Simulation summary

DFT-PBEsol gives BaFeRhO6 [No. 149] (at 4.5 GPa) (remark: doubtful) an a of 5.039 angstrom, a c-axis lattice parameter of 5.370 angstrom, a density ρ of 5.513 g/cm³, an average distance from each atom to its closest neighbor of 1.915 angstrom, a shortest O nearest-neighbour distance of 1.820 angstrom and a distance from O to its farthest first-shell neighbor of 1.917 angstrom.

DFT-PBEsol predicts that NiAgCu2 [No. 10] has an a of 4.455 angstrom, a lattice parameter b of 2.649 angstrom, a c-axis lattice parameter of 4.473 angstrom, a density ρ of 9.755 g/cm³, an average distance from each atom to its closest neighbor of 2.591 angstrom and a conventional-cell β of 108.7 deg.

DFT-PBEsol gives Ru2Pt [No. 164] (at 20 GPa) an a of 4.255 angstrom, a c-axis lattice parameter of 5.189 angstrom, a density ρ of 16.21 g/cm³, an average distance from each atom to its closest neighbor of 2.559 angstrom and an average distance from the Ru site to its first coordination shell of 2.698 angstrom.

DFT-PBEsol gives SmFe2C2 [No. 139] an a of 3.417 angstrom, a c-axis lattice parameter of 9.874 angstrom, a density ρ of 8.241 g/cm³, an average distance from each atom to its closest neighbor of 2.105 angstrom, a shortest Fe nearest-neighbour distance of 1.902 angstrom and a distance from Fe to its farthest first-shell neighbor of 1.902 angstrom.

DFT-PBEsol predicts that HfMnGaC [No. 187] (nonmagnetic calculation) has an a of 3.082 angstrom, a c-axis lattice parameter of 12.73 angstrom, a density ρ of 10.00 g/cm³ and an average distance from each atom to its closest neighbor of 2.225 angstrom.

DFT-HSE06 gives Al8C2S7O [No. 8] (+0.75% isotropic strain within the (010) plane) an a of 10.05 angstrom, a lattice parameter b of 6.646 angstrom, a c-axis lattice parameter of 10.16 angstrom, a density ρ of 2.359 g/cm³, an average distance from each atom to its closest neighbor of 2.060 angstrom and a shortest S nearest-neighbour distance of 2.227 angstrom.

DFT-r2SCAN predicts that NbVRu3Si2 [No. 160] (+1% isotropic strain within the (0001) plane) has an a of 4.200 angstrom, a c-axis lattice parameter of 20.26 angstrom, a density ρ of 8.098 g/cm³, an average distance from each atom to its closest neighbor of 2.520 angstrom, a shortest V nearest-neighbour distance of 2.509 angstrom and a distance from V to its farthest first-shell neighbor of 3.085 angstrom.

HSE06+D3 predicts that C4H6O2 [No. 43] (at 8 GPa) has an a of 6.438 angstrom, a lattice parameter b of 27.67 angstrom, a c-axis lattice parameter of 3.784 angstrom, a density ρ of 1.696 g/cm³, an average distance from each atom to its closest neighbor of 1.079 angstrom and a shortest H nearest-neighbour distance of 1.011 angstrom.

DFT-PBEsol predicts that Fe4IrAl5 [P4/mmm] (-1.6% biaxial strain in the (001) plane) has an a of 2.837 angstrom, a c-axis lattice parameter of 14.54 angstrom, a density ρ of 7.811 g/cm³, an average distance from each atom to its closest neighbor of 2.465 angstrom, a shortest Al nearest-neighbour distance of 2.449 angstrom and a distance from Al to its farthest first-shell neighbor of 3.198 angstrom.

DFT-r2SCAN predicts that Hf4N [Cmce] (at 7.5 GPa) has an a of 6.287 angstrom, a lattice parameter b of 11.05 angstrom, a c-axis lattice parameter of 5.052 angstrom, a density ρ of 13.78 g/cm³, an average distance from each atom to its closest neighbor of 2.195 angstrom and a shortest N nearest-neighbour distance of 2.188 angstrom.

DFT-r2SCAN predicts that Cs4Tl4Te4SeS [No. 2] (-0.75% isotropic strain within the (001) plane) has an a of 8.248 angstrom, a lattice parameter b of 8.587 angstrom, a c-axis lattice parameter of 9.868 angstrom, a density ρ of 5.442 g/cm³, an average distance from each atom to its closest neighbor of 3.039 angstrom and a shortest S nearest-neighbour distance of 2.639 angstrom.

r2SCAN+D3(BJ) predicts that HfTa2Te6 [No. 12] has an a of 15.02 angstrom, a lattice parameter b of 3.765 angstrom, a c-axis lattice parameter of 9.503 angstrom, a density ρ of 8.608 g/cm³, an average distance from each atom to its closest neighbor of 2.794 angstrom and a conventional-cell β of 110.3 deg.

DFT-r2SCAN gives MgHg4S5 [No. 156] an a of 4.166 angstrom, a c-axis lattice parameter of 33.87 angstrom, a density ρ of 6.438 g/cm³, an average distance from each atom to its closest neighbor of 2.535 angstrom, a shortest Mg nearest-neighbour distance of 2.445 angstrom and a distance from Mg to its farthest first-shell neighbor of 2.498 angstrom.

DFT-HSE06 predicts that scheelite-type lutetium orthovanadate [No. 88] has an a of 4.982 angstrom, a c-axis lattice parameter of 11.07 angstrom, a density ρ of 7.006 g/cm³ and an average distance from each atom to its closest neighbor of 1.815 angstrom. Experimentally, LuVO4 (zircon-type, I41/amd) has a density of 6.266 g/cm³ (single crystal, 296 K, X-ray density, single-crystal X-ray diffraction).

HSE06+D3 gives ScBi3Sb2Te9 [No. 156] ([11-20] axis strained uniaxially by +0.5%) an a of 4.298 angstrom, a c-axis lattice parameter of 30.93 angstrom, a density ρ of 6.907 g/cm³, an average distance from each atom to its closest neighbor of 3.015 angstrom, a shortest Te nearest-neighbour distance of 2.869 angstrom and a distance from Te to its farthest first-shell neighbor of 3.287 angstrom.

DFT-PBEsol gives Pu3Pb [P4mm] an a of 4.590 angstrom, a c-axis lattice parameter of 4.647 angstrom, a density ρ of 15.93 g/cm³ and an average distance from each atom to its closest neighbor of 3.225 angstrom.

DFT-r2SCAN predicts that RbInI4O12 [No. 5] (+0.5% isotropic strain within the (001) plane) has an a of 13.27 angstrom, a lattice parameter b of 5.582 angstrom, a c-axis lattice parameter of 8.993 angstrom, a density ρ of 4.791 g/cm³, an average distance from each atom to its closest neighbor of 1.885 angstrom and a shortest O nearest-neighbour distance of 1.787 angstrom.

DFT-HSE06 predicts that BaNaAlF6 [No. 149] (at 1.5 GPa) has an a of 5.476 angstrom, a c-axis lattice parameter of 5.244 angstrom, a density ρ of 3.674 g/cm³, an average distance from each atom to its closest neighbor of 1.948 angstrom and an average nearest-neighbor distance at the 6-coordinate Na site of 2.240 angstrom.

DFT-r2SCAN predicts that Ti3Sn2N5 [No. 12] (-1% isotropic strain within the (010) plane) has an a of 12.14 angstrom, a lattice parameter b of 3.105 angstrom, a c-axis lattice parameter of 7.696 angstrom, a density ρ of 6.095 g/cm³, an average distance from each atom to its closest neighbor of 2.021 angstrom and a shortest Sn nearest-neighbour distance of 2.101 angstrom.

DFT-r2SCAN gives Pt3Pd2Cu [No. 164] (at 3 GPa) an a of 2.732 angstrom, a c-axis lattice parameter of 13.41 angstrom, a density ρ of 16.50 g/cm³ and an average distance from each atom to its closest neighbor of 2.675 angstrom.

r2SCAN+D3(BJ) predicts that Mo2ReSnS8 [No. 25] (57% unlike-species pairs, Pmm2 ordering) has an a of 3.270 angstrom, a lattice parameter b of 12.03 angstrom, a c-axis lattice parameter of 5.832 angstrom, a density ρ of 5.451 g/cm³ and an average distance from each atom to its closest neighbor of 2.418 angstrom.

DFT-r2SCAN gives Li7NbO6 [No. 146] an a of 5.510 angstrom, a c-axis lattice parameter of 14.56 angstrom, a density ρ of 3.091 g/cm³, an average distance from each atom to its closest neighbor of 1.912 angstrom, a shortest O nearest-neighbour distance of 1.856 angstrom and a distance from O to its farthest first-shell neighbor of 2.078 angstrom.

r2SCAN+D3(BJ) predicts that C4H10N2O4 [No. 19] (at 2 GPa) has an a of 5.447 angstrom, a lattice parameter b of 9.544 angstrom, a c-axis lattice parameter of 11.19 angstrom, a density ρ of 1.714 g/cm³, an average distance from each atom to its closest neighbor of 1.091 angstrom and a shortest C nearest-neighbour distance of 1.090 angstrom. Measurements on C4H10N2O4 (P212121) find a = 5.593, b = 9.827, c = 11.808 Å (diffraction, on the paper's own axes).

r2SCAN+rVV10 predicts that Cu2CrSe4 [No. 121] ([001] axis strained uniaxially by +2%) has an a of 5.373 angstrom, a c-axis lattice parameter of 10.75 angstrom, a density ρ of 5.294 g/cm³, an average distance from each atom to its closest neighbor of 2.294 angstrom, a shortest Cu nearest-neighbour distance of 2.363 angstrom and a distance from Cu to its farthest first-shell neighbor of 2.363 angstrom.